Computed values

At the r²SCAN level, C26H18N4Ni [Cmc21] (at 6 GPa) shows a hole mass (harmonic mean over directions) of 1.622 m_e.

According to r²SCAN, Cu2GeSe3 [Cc] (applied [100]–[010] shear of +1.2%) (remark: doubtful: the gap is so narrow that the bands may be crossed or inverted) has a calculated smallest direct gap of 0.117 eV. Experimentally, unstrained Cu2GeSe3 (Cc) has a band gap of 0.81 eV (300 K, optical absorption edge).

At the rVV10 level, PdTe2Br6 [P-1] (pressurized to 8 GPa) shows a mean electron effective mass of 0.37 electron masses.

According to GGA-PBEsol, Al4Ga2AsP5 [P3m1] has a lowest optical phonon at the zone centre (negative if imaginary) of 46.00 cm⁻¹, a mean electronic relative permittivity of 9.314 and a long-wavelength refractive index (mean over directions) of 3.052.

At the SevenNet-0 (machine-learned potential) level, NbLuSe4 [C2/c] shows a volume of 24.4 Å³ per atom.

According to GGA-PBEsol, Bi2Pb2NaRb [P3m1] has an elastic constant C44 of 11.71 GPa, a Poisson's ratio (Hill average) of 0.299, a longitudinal speed of sound in a polycrystal of 2.141 km/s, a transverse speed of sound in a polycrystal of 1.147 km/s and an elastic Debye temperature of 114.2 K.

According to SevenNet-l3i5 (machine-learned potential), Zr2MnPt9 [P4/mmm] has a volume of 16.3 Å³ per atom.

According to SevenNet-l3i5 (machine-learned potential), Ga2InPdLa [Imm2] (biaxially strained by +4.5% in the (100) plane) has a volume of 22.5 Å³ per atom.